* calcite-type titanium borate: DFT-PBEsol density ρ 3.834 g cm⁻³, mean distance to the closest neighbouring atom 1.519 Å, lattice parameter a 4.662 Å, lattice constant c 14.72 Å, mean Ti-site bond distance (CN = 6) 2.052 Å; vs measured: a = 4.672, c = 14.949 Å (diffraction)
* Al₂BN₄Sc (space group Pm): DFT-PBEsol density ρ 3.461 g cm⁻³, mean distance to the closest neighbouring atom 1.761 Å, lattice parameter a 4.687 Å, unit-cell parameter b 3.059 Å, lattice constant c 5.548 Å, conventional-cell β 90.12 deg
* 3C-silicon carbide, under biaxial strain of -3% in the (110) plane: DFT-PBEsol density ρ 3.380 g cm⁻³, mean distance to the closest neighbouring atom 1.844 Å, shortest C–neighbor distance in the first coordination shell 1.844 Å, largest C–ligand distance in the first coordination shell 1.871 Å, perpendicular strain ε⊥ along the (110) normal 1.107 %; vs measured: unstrained SiC (β, zincblende, F-43m): density = 3.217 g/cm³ (x-ray)
* rock-salt silver chloride (space group Fm3̄m), under biaxial strain of +2% in the (001) plane: DFT (LDA) density ρ 6.075 g cm⁻³, mean distance to the closest neighbouring atom 2.623 Å, shortest Ag–neighbor distance in the first coordination shell 2.623 Å, largest Ag–ligand distance in the first coordination shell 2.733 Å, perpendicular strain ε⊥ along the (001) normal -2.117 %; vs measured: unstrained AgCl (chlorargyrite, Fm-3m): density = 5.55 g/cm³
* GaInO₃ (space group R3c): DFT-PBEsol density ρ 6.981 g cm⁻³, mean distance to the closest neighbouring atom 1.979 Å, lattice parameter a 5.268 Å, lattice constant c 13.81 Å, mean In-site bond distance (CN = 6) 2.184 Å
* GaAlP2 (space group Pmc21): DFT-PBEsol density ρ 3.245 g cm⁻³, mean distance to the closest neighbouring atom 2.358 Å, lattice parameter a 3.850 Å, unit-cell parameter b 6.661 Å, lattice constant c 6.333 Å, mean P-site bond distance (CN = 4) 2.362 Å
* MoO₆Re (space group P42₁2): DFT (LDA) density ρ 6.054 g cm⁻³, mean distance to the closest neighbouring atom 1.851 Å, lattice parameter a 5.255 Å, lattice constant c 7.511 Å, mean Re-site bond distance (CN = 5) 1.850 Å
* 2H-aluminum nitride: DFT-PBEsol density ρ 3.253 g cm⁻³, mean distance to the closest neighbouring atom 1.891 Å, lattice parameter a 3.114 Å, lattice constant c 4.984 Å, mean Al-site bond distance (CN = 4) 1.894 Å; vs measured: density = 3.3 g/cm³ (ceramic, AlN > 97%), a = 3.111, c = 4.978 Å